Calculated properties

| compound | symmetry | case | theory | remark | maximum zone-center phonon frequency (no LO-TO splitting) [cm-1] | measured |
|---|---|---|---|---|---|---|
| CuAu-ordered copper indium diselenide | - | +2% biaxial strain in the (001) plane, other dimensions held | GGA-PBEsol | without LO-TO splitting | 194 | unstrained CuInSe2 (I-42d): highest zone-centre phonon 212 cm⁻¹ (unpolarised far-infrared reflectivity) |
| Al2Zn2CdO6 | R3m, #160 | - | MACE-MPA-0+D3(BJ) (machine-learned potential) | without LO-TO splitting | 673 | - |
| In2Ag3Zr3 | Pmm2, #25 | - | PET-OMat-S (machine-learned potential) | doubtful: it relaxed to a cell whose proportions differ from the given one's by over 8%; without LO-TO splitting | 192 | - |
| PbTl2O3 | Cmcm, #63 | - | GGA-PBEsol | without LO-TO splitting | 528 | - |
| Ni6PtFe | P4/mmm, #123 | - | EAM (force field) | without LO-TO splitting | 308 | - |
| CuPt-ordered InGaP2 | R3m | -2.4% biaxial strain in the (10-10) plane | GGA-PBE | without LO-TO splitting | 358 | unstrained InGaP2 (alloy, F-43m): highest zone-centre phonon 372 cm⁻¹ (infrared transmission) |
| PtSTe | R3m, #160 | - | optB88-vdW | without LO-TO splitting | 229 | - |
| PtSSe | - | ultrathin sheet | GGA-PBEsol | without LO-TO splitting | 320 | - |
| Ir2NbTa | P4/mmm, #123 | -0.8% biaxial strain in the (001) plane | MACE-MPA-0 (machine-learned potential) | without LO-TO splitting | 197 | - |
| SrCaAsI | Pmm2 | - | rev-vdW-DF2 | without LO-TO splitting | 237 | - |
| AlGa2As3 | Imm2, #44 | - | DFT-LDA | without LO-TO splitting | 364 | - |
| InScY2N4 | C2/m, #12 | - | PET-MAD-S 1.6 (machine-learned potential) | without LO-TO splitting | 577 | - |
| lithium thiophosphate | I-42m, #121 | - | r²SCAN | without LO-TO splitting | 535 | - |
| hexagonal palladium silicide | - | at 2.5 GPa | PET-OMat-S (machine-learned potential) | without LO-TO splitting | 352 | - |
| PbSiAs2 | R3m, #160 | +1.5% biaxial strain in the (0001) plane | MACE-MPA-0+D3(BJ) (machine-learned potential) | without LO-TO splitting | 375 | - |
| germanium selenide | - | ultrathin sheet | GGA-PBEsol | without LO-TO splitting | 238 | - |
| ZnHg2S3 | I-4m2, #119 | - | GGA-PBEsol | without LO-TO splitting | 289 | - |
| sodium oxide | Pn-3m, #224 | on the lattice of Ag2O | PET-OMat-S (machine-learned potential) | without LO-TO splitting | 546 | - |
| MoW2Se9 | Cmmm | - | GGA-PBEsol | without LO-TO splitting | 264 | - |
| beta-tin nitride | - | - | PET-OMat-S (machine-learned potential) | without LO-TO splitting | 735 | - |
| SiTeO4 | Cmmm | - | MACE-MPA-0+D3(BJ) (machine-learned potential) | without LO-TO splitting | 767 | - |
| WO3 | P4/nmm | -1% biaxial strain in the (001) plane | r²SCAN | without LO-TO splitting | 1090 | - |
| Ni2GeSi | Pmc2_1, #26 | - | SevenNet-0 (machine-learned potential) | without LO-TO splitting | 336 | - |
| Al4PSb3 | Pmm2, #25 | +2% biaxial strain in the (001) plane | GGA-PBEsol | without LO-TO splitting | 385 | - |
| Ti4ZrN5 | R-3m, #166 | - | MACE-MPA-0 (machine-learned potential) | without LO-TO splitting | 560 | - |
| SnSiO4 | I-4m2, #119 | - | GGA-PBEsol | without LO-TO splitting | 846 | - |
| AlSb | F-43m | - | WC | without LO-TO splitting | 318 | highest zone-centre phonon 319 cm⁻¹ (infrared reststrahlen reflectivity) |
| WTi | P2_1/m, #11 | - | rev-vdW-DF2 | without LO-TO splitting | 257 | - |
| Cr2VN3 | R32, #155 | - | SevenNet-l3i5 (machine-learned potential) | without LO-TO splitting | 612 | - |
| indium monotelluride | Fm-3m, #225 | at 1.5 GPa | PET-OMat-S (machine-learned potential) | without LO-TO splitting | 77 | - |
| Sc2GaN3 | P-3m1 | -2.4% uniaxial strain along [11-20], other dimensions held | PET-MAD-S 1.6 (machine-learned potential) | without LO-TO splitting | 718 | - |
| GaIn3Se3S | - | ultrathin sheet, -0.75% biaxial strain in its plane | PET-OMAD-S (machine-learned potential) | without LO-TO splitting | 298 | - |